First-principles data

Crystal  Symmetry  System  measured  Functional  Result
rhombohedral GeTe  -  -  GeTe (Fm-3m): volume = 27.27 Å³/atom (diffraction)  DFT (r2SCAN)  volume per atom 28.0 Å³/atom
Bi4 S7 Sn1  P$\bar{3}$m1  +2.4% strain along the [11$\bar{2}$0] axis, no transverse cell relaxation  -  PBE0  calculated band-gap energy 1.57 eV
Li1 Pb1 Rh1 Ti1  F$\bar{4}$3m  -  -  DFT-LDA  Hill-averaged Poisson ratio 0.338; polycrystalline longitudinal sound velocity 4.587 km/s; transverse wave speed c$_{T}$ in a polycrystalline solid 2.267 km/s; Debye temperature derived from elastic moduli 305.3 K
Cs1 Hf2 N3  P$\bar{3}$m1  -  -  TASK  calculated band-gap energy 2.10 eV